DFT results

hcp metallic silver [P6$_{3}$/mmc, No. 194], uniaxial strain ε = +1% along [0001]
functional: r2SCAN
N(E) within ~0.2 eV of E$_{F}$: 0.275 states/eV per atom
E$_{strained}$ − E$_{unstrained}$: 0.749 meV per atom
uniaxial tensile stress (negative in compression): 1.258 GPa

columbium carbide (NbC) [Fm$\bar{3}$m, No. 225], constrained to the VC lattice
functional: PBEsol
N(E) within ~0.2 eV of E$_{F}$: 0.284 states/eV per atom
mean magnitude of the group velocity on the Fermi surface: 9.598 10⁵ m/s
VRH shear modulus G: 352.9 GPa
Young's modulus (Voigt–Reuss–Hill average): 916.3 GPa
elastic stiffness coefficient c$_{11}$: 1682 GPa
elastic stiffness coefficient c$_{12}$: 295.5 GPa
lab value: unstrained NbC (B1, Fm-3m): shear modulus = 188 GPa (300 K); unstrained NbC (cubic, Fm-3m): Young's modulus = 500 GPa (300 to 700 K)

Co$_{2}$NiSi$_{6}$ [Cmmm, No. 65]
functional: PBE
heat of formation: -0.4 eV/atom

aluminium arsenide (AlAs)
functional: PBE+D3(BJ)
volume: 23 Å^3/atom
lab value: volume = 22.67 Å³/atom (diffraction)

monoclinic Nb$_{6}$C$_{5}$ [C2/m, No. 12], uniaxial strain ε = +1.2% along [100]
functional: PET-OMat-S (machine-learned potential)
E$_{strained}$ − E$_{unstrained}$: 1.819 meV per atom
uniaxial tensile stress (negative in compression): 3.916 GPa

TaFeSb [F$\bar{4}$3m, No. 216], constrained to the VFeSb lattice
functional: PBEsol
max. atomic spin moment m$_{s}$: 0.000 μB

TiTaSiGe [Pmmm, No. 47], biaxially strained by +2.25% in the (001) plane
functional: PBEsol
volume: 16 Å^3/atom

GaAlO$_{3}$ [R32, No. 155]
functional: PBEsol
volumetric mass density: 5.246 g cm⁻³
average distance from each atom to its closest neighbor: 1.898 Å
a-axis lattice constant: 4.896 Å
lattice constant c: 13.24 Å
mean bond length between the Ga site and its 6 nearest neighbours: 1.999 Å

MnFePtPd [Cmmm], -1% biaxial strain in the (001) plane
functional: PBEsol
a-axis lattice constant: 7.573 Å
lattice parameter b: 10.47 Å
lattice constant c: 2.744 Å
volumetric mass density: 12.59 g cm⁻³
average distance from each atom to its closest neighbor: 2.579 Å
shortest Mn–X distance (X in the first shell): 2.618 Å

LiGaAsCl [I212121], +2% biaxial strain in the (010) plane
functional: PBEsol
E$_{strained}$ − E$_{unstrained}$: 2.163 meV per atom
mean biaxial stress (tension positive): 0.807 GPa

Al$_{4}$P$_{2}$BiSb [Pmm2, No. 25], uniaxial strain ε = -1.2% along [010]
functional: MACE-MPA-0 (machine-learned potential)
volume: 25 Å^3/atom

triiron phosphide (Fe$_{3}$P) [I$\bar{4}$, No. 82]
functional: revPBE
total magnetic moment per atom: 1.5 μB/atom
lab value: saturation moment per atom = 1.35 μB

alpha-quartz SiO2 [P3221], +3% uniaxial strain along [0001], other dimensions held
functional: PW91
calculated bandgap energy: 5.6 eV
lab value: unstrained SiO2 (quartz, P3121): band gap = 9.0 eV (approximate)

CrReS$_{4}$ [P2/m, No. 10]
functional: PBEsol
volume: 15 Å^3/atom

MnFe3 [P4/mmm]
functional: optB88-vdW
total magnetic moment per atom: 1.8 μB/atom

ordered PbS$_{0.2}$Te$_{0.8}$ [I4/mmm, No. 139]
functional: PBEsol
a-axis lattice constant: 4.495 Å
lattice constant c: 31.66 Å
volumetric mass density: 8.194 g cm⁻³
average distance from each atom to its closest neighbor: 3.101 Å
shortest S–X distance (X in the first shell): 2.931 Å
longest center-to-vertex distance in the S coordination polyhedron: 3.179 Å

NaCl-type lithium hydride, biaxially strained by -2% in the (001) plane
functional: PBE
average high-frequency dielectric constant: 4.492
static refractive index n(0) averaged over directions: 2.119
birefringence Δn (n$_{e}$ − n$_{o}$): 0.048
lab value: unstrained LiH (Fm-3m): refractive index = 1.9 (prism indices at 436-589 nm extrapolated to infinite wavelength); unstrained LiH (NaCl type, Fm-3m): electronic permittivity = 3.6 (infrared reflectivity oscillator fit)

zirconium(III) nitride (ZrN) [P6$_{3}$/mmc, No. 194], biaxially strained by -1% in the (11$\bar{2}$0) plane
functional: r2SCAN
lowest ω$_{opt}$(Γ) (< 0 if imaginary): 182.3 cm⁻¹

cubic SrMoO3 [Pm-3m]
functional: r2SCAN
remark: without LO-TO splitting
maximum zone-center phonon frequency (no LO-TO splitting): 628 cm⁻¹

LiPd [P-6m2]
functional: PBEsol
N(E) within ~0.2 eV of E$_{F}$: 0.331 states/eV per atom
mean magnitude of the group velocity on the Fermi surface: 7.451 10⁵ m/s
VRH shear modulus G: 38.74 GPa
Young's modulus (Voigt–Reuss–Hill average): 102.0 GPa
elastic stiffness coefficient c$_{11}$: 190.5 GPa
elastic stiffness coefficient c$_{12}$: 92.33 GPa

ordered Si$_{0.5}$Ge$_{2.5}$N$_{4}$ [Pm, No. 6], uniaxial strain ε = -1% along [010]
functional: HSE06@PBE
calculated direct band gap: 4.053 eV

HfTiSi2O8 [I-4m2]
functional: rSCAN
calculated direct band gap: 2.944 eV

TaMnNiAl [F$\bar{4}$3m, No. 216]
functional: PET-OMat-S (machine-learned potential)
lowest ω$_{opt}$(Γ) (< 0 if imaginary): 189.6 cm⁻¹

ordered Ge$_{0.5}$Si$_{0.5}$S$_{2}$ [I$\bar{4}$, No. 82], uniaxial strain ε = -1.5% along [001]
functional: PBE+D3
E$_{strained}$ − E$_{unstrained}$: 0.307 meV per atom
uniaxial tensile stress (negative in compression): -0.295 GPa

ordered In$_{0.6}$Al$_{0.4}$As [Cm, No. 8], +1.5% biaxial (001) strain at constant perpendicular cell length
functional: PBEsol
E$_{strained}$ − E$_{unstrained}$: 5.032 meV per atom
mean biaxial stress (tension positive): 2.024 GPa

ordered In$_{0.5}$Ga$_{0.25}$Al$_{0.25}$N [P3m1, No. 156], P3m1-ordered, unlike-pair fraction 10%
functional: MACE-MPA-0+D3(BJ) (machine-learned potential)
energy per atom referenced to the P3m1-ordered phase with 40% unlike pairs: 10.10 meV per atom

CoPt$_{3}$GeSi$_{3}$ [Pm, No. 6], biaxially strained by +1% in the (010) plane
functional: SevenNet-0 (machine-learned potential)
volume: 15 Å^3/atom

rock-salt yttrium monoselenide
functional: r2SCAN
elastic stiffness coefficient c$_{44}$: 16.58 GPa

CdPbSe2 [P4mm], at 2 GPa
functional: r²SCAN+rVV10
volume: 26 Å^3/atom

La [Im-3m], at 1 GPa
functional: r2SCAN
volume: 37 Å^3/atom
lab value: La (Fm-3m) at ambient pressure: volume = 37.03 Å³/atom (diffraction)

WMoO6, sheet, +0.5% uniaxial strain along a shortest lattice vector
functional: PBEsol+U
hole effective mass m$_{h}$* harmonically averaged over directions: 1.206 m₀

hexagonal lanthanum sesquioxide [P$\bar{3}$m1, No. 164], biaxially strained by -1.5% in the (0001) plane
functional: PET-OMAD-S (machine-learned potential)
remark: doubtful: it relaxed to a cell whose proportions differ from the given one's by over 8%
volume: 16 Å^3/atom
lab value: unstrained La2O3 (Ia-3): volume = 18.62 Å³/atom (diffraction)